First-principles data

PtGe3SSe3 [Cm, No. 8]
functional: r2SCAN meta-GGA
remark: doubtful: it relaxed to a cell whose proportions differ from the given one's by over 8%
lowest optical-branch frequency at the BZ center (negative for an imaginary mode): 34.14 1/cm

Cu-Ag-Al compound Cu4Ag2Al9 [P-1, No. 2]
functional: EAM (force field)
bulk modulus B0: 110 GPa

tetragonal tin monoxide, uniaxially strained by +2.4% along [110]
functional: r2SCAN+D3(BJ)
computed E_gap: 0.3 eV
experiment: unstrained SnO (P4/nmm): band gap 0.7 eV (indirect, approximate)

Ba2Li3Se2Te2 [I4/mmm, No. 139]
functional: PET-OMAD-S (machine-learned potential)
second-order elastic constant C11: 62.62 GPa
second-order elastic constant C12: 5.72 GPa
second-order elastic constant C13: 16.09 GPa
second-order elastic constant C33: 45.11 GPa
second-order elastic constant C44: -2.27 GPa

ScTe3 [Cmcm]
functional: rev-vdW-DF2
computed E_gap: 0.0 eV

tin phosphide (Sn4P5) [C2/m, No. 12]
functional: SevenNet-l3i5 (machine-learned potential)
remark: doubtful: it relaxed to a cell whose proportions differ from the given one's by over 8%; without LO-TO splitting
highest-frequency Γ mode without LO–TO splitting: 289 1/cm

strontium lithium selenide (SrLi2Se2) [I4_1/amd, No. 141]
functional: revPBE0
computed minimum vertical band gap: 4.084 eV

Ga3PAsSb [P3m1, No. 156], ε = +2% along [0001], all other strain components zero
functional: PET-MAD-S 1.6 (machine-learned potential)
E(ε) − E(0): 3.681 meV atom⁻¹
tension-positive uniaxial stress: 2.474 GPa

potassium hafnium chloride (KHf2Cl6) [P-31m, No. 162]
functional: r2SCAN meta-GGA
computed E_gap: 0.0 eV

Ta-Rh compound TaRh [Pm-3m, No. 221]
functional: r2SCAN meta-GGA
density of states N(E) averaged over approximately EF ± 0.2 eV: 1.351 states/eV per atom
mean magnitude of the group velocity on the Fermi surface: 4.505 10⁵ m/s

ilmenite-type lithium niobate [R-3, No. 148], uniaxially strained by +0.75% along [1-100]
functional: DFT (PBEsol)
E(ε) − E(0): 0.274 meV atom⁻¹
tension-positive uniaxial stress: 1.133 GPa

36H-silicon carbide, (0001) biaxial strain, ε∥ = +1%, ε⊥ = 0
functional: HISS
computed E_gap: 3.2 eV
experiment: unstrained SiC (α, P63mc): band gap 3.03 eV (0 K, indirect)

Te4As3PS2 [Cm, No. 8]
functional: HSE06+D3(BJ)
computed E_gap: 0.7 eV

niobium titanium tantalum carbide (Nb2TiTaC4) [P3m1, No. 156]
functional: RPA@r2SCAN
enthalpy of formation: -0.2 eV per atom

sodium indium hydride (Na2InH5) [P4/mmm, No. 123]
functional: HSE06 hybrid DFT
mass density: 2.307 g/cc
mean nearest-neighbour distance: 2.117 angstrom
unit-cell parameter a: 5.653 angstrom
unit-cell edge length c: 3.736 angstrom
⟨d⟩ from the In site to its 6 NNs: 1.911 angstrom

Cs2RbKCd4Sb4 [C2/m]
functional: HSE06 hybrid DFT
computed minimum vertical band gap: 0.704 eV

Ca-Li-Ga-Al compound Ca2LiGa3Al4 [P-4m2, No. 115]
functional: r2SCAN meta-GGA
mass density: 3.372 g/cc
mean nearest-neighbour distance: 2.695 angstrom
unit-cell parameter a: 4.217 angstrom
unit-cell edge length c: 11.19 angstrom
⟨d⟩ from the Li site to its 4 NNs: 2.594 angstrom

ZrPd2Ga [P63/mmc]
functional: r2SCAN-L
density of states N(E) averaged over approximately EF ± 0.2 eV: 0.614 states/eV per atom

indium thallium fluoride (InTlF6) [R-3, No. 148]
functional: DFT (PBEsol)
second-order elastic constant C33: 57.19 GPa
second-order elastic constant C44: 32.34 GPa
ν_VRH: 0.179
aggregate compressional wave velocity VP: 2.669 km s⁻¹
vt (polycrystal): 1.669 km s⁻¹
elastic Debye temperature θD: 220.2 K

cesium rubidium rhodium oxide (CsRb2RhO4) [I-4m2, No. 119], uniaxially strained by -3% along [001]
functional: WC
net spin moment: 0.2 Bohr magnetons per atom

iron aluminum germanide (Fe9Al2Ge) [P-3m1, No. 164]
functional: MACE-MPA-0 (machine-learned potential)
enthalpy of formation: -0.1 eV per atom

C6H7NO3 [P21/m], at 3 GPa
functional: PET-OMAD-S+D3(BJ) (machine-learned potential)
atomic volume: 8 Å3/atom
experiment: C6H7NO3 (P21/m) at ambient pressure: volume 9.54 Å³/atom (200 K, diffraction)

Na2GaBO4 [I-4]
functional: DFT-LDA
enthalpy of formation: -2.3 eV per atom

Cs2MnF5 [P4/mmm]
functional: DFT (PBEsol)
remark: not the ground state
atomic volume: 21 Å3/atom